{"compound": "Tl3ZnF5", "space_group": "P1", "method": "r2SCAN", "formation energy [eV per atom]": -2.10}
{"compound": "delafossite CuFeO2", "space_group": "R-3m", "method": "r²SCAN+U", "formation energy [eV per atom]": -1.26, "measured": "formation enthalpy -512.9 kJ/mol (298 K, Kubaschewski's thermochemical tables)"}
{"compound": "rhombohedral AgLuTe₂", "space_group": "R3m, no. 160", "method": "r²SCAN+rVV10", "formation energy [eV per atom]": -0.98}
{"compound": "orthorhombic CoHoSn", "space_group": "Pnma, no. 62", "method": "r2SCAN", "formation energy [eV per atom]": -0.51}
{"compound": "monoclinic AuBr₃Pb", "space_group": "P2₁/c, no. 14", "method": "r²SCAN+rVV10", "formation energy [eV per atom]": -0.64}
{"compound": "hexagonal AuPbSn", "space_group": "P6₃mc, no. 186", "method": "r²SCAN+rVV10", "formation energy [eV per atom]": 0.03}
{"compound": "orthorhombic HfSi₃", "space_group": "Cmcm, no. 63", "method": "PBEsol", "formation energy [eV per atom]": -0.44}
{"compound": "tetragonal P₉Se₇Zr₈", "space_group": "P4mm, no. 99", "method": "r²SCAN+rVV10", "formation energy [eV per atom]": -1.29}
{"compound": "Pd2PtSn3", "space_group": "P63/mmc", "method": "r2SCAN", "formation energy [eV per atom]": -0.53}
{"compound": "YCu2HgP2", "space_group": "P-3m1", "method": "r2SCAN", "formation energy [eV per atom]": -0.53}
{"compound": "Ca2Co4Al9Si5", "space_group": "P-3m1", "method": "r2SCAN", "formation energy [eV per atom]": -0.35}
{"compound": "tetragonal Te₂Tl₂Zn", "space_group": "P4̄m2, no. 115", "method": "HSE06+D3", "formation energy [eV per atom]": -0.29}
{"compound": "tetragonal BiO₈P₂Y", "space_group": "I4̄m2, no. 119", "method": "r2SCAN", "formation energy [eV per atom]": -2.67}
{"compound": "triclinic Li₃O₅Tc", "space_group": "P1̄, no. 2", "method": "r²SCAN+rVV10", "formation energy [eV per atom]": -1.92}
{"compound": "orthorhombic CaGe₃La", "space_group": "Cmcm, no. 63", "method": "r2SCAN", "formation energy [eV per atom]": -0.75}
{"compound": "BaNiN", "space_group": "Pnma", "method": "r2SCAN", "formation energy [eV per atom]": -0.57}
{"compound": "RbAlP2O6F2", "space_group": "P-3m1", "method": "r2SCAN", "formation energy [eV per atom]": -2.82}
{"compound": "orthorhombic N₂OTaY", "space_group": "Cmcm, no. 63", "method": "r2SCAN", "formation energy [eV per atom]": -2.17}
{"compound": "orthorhombic BaCuErS₃", "space_group": "Cmcm, no. 63", "method": "r2SCAN", "formation energy [eV per atom]": -2.00}
{"compound": "tetragonal BaGa₂Pd₂", "space_group": "P4/nmm, no. 129", "method": "r2SCAN", "formation energy [eV per atom]": -0.70}
{"compound": "hexagonal AcNi₂", "space_group": "P6/mmm, no. 191", "method": "PBE", "formation energy [eV per atom]": -0.27}
{"compound": "half-Heusler HoNiSb", "method": "r2SCAN", "formation energy [eV per atom]": -1.01}
{"compound": "Ca2GaON", "space_group": "P4/nmm", "method": "r2SCAN", "formation energy [eV per atom]": -1.79}
{"compound": "KCu2Si", "space_group": "P63/mmc", "method": "r2SCAN", "formation energy [eV per atom]": -0.08}
{"compound": "rhombohedral Cu₆RbSb₂", "space_group": "R3̄m, no. 166", "method": "r2SCAN", "formation energy [eV per atom]": -0.04}
{"compound": "tetragonal BiO₈P₂Tl", "space_group": "I4̄, no. 82", "method": "r²SCAN+rVV10", "formation energy [eV per atom]": -1.95}
{"compound": "rhombohedral C₂YZr₂", "space_group": "R3m, no. 160", "method": "r2SCAN", "formation energy [eV per atom]": -0.69}
{"compound": "YPd4Al8", "space_group": "I4/mmm", "method": "r2SCAN", "formation energy [eV per atom]": -0.75}
{"compound": "tetragonal Ca₂H₂Ru₃Sc₂", "space_group": "I4/mmm, no. 139", "method": "r2SCAN", "formation energy [eV per atom]": -0.38}
{"compound": "vacancy-ordered double perovskite Rb2TeCl6", "space_group": "Fm-3m", "method": "r²SCAN+rVV10", "formation energy [eV per atom]": -1.56, "measured": "formation enthalpy -1231 kJ/mol (powder, 298 K, solution calorimetry in hydrochloric acid)"}
{"compound": "Rb2MgO2", "space_group": "Ibam", "method": "r2SCAN", "formation energy [eV per atom]": -1.83}
{"compound": "monoclinic SSeTb", "space_group": "P2₁/c, no. 14", "method": "r2SCAN", "formation energy [eV per atom]": -1.93}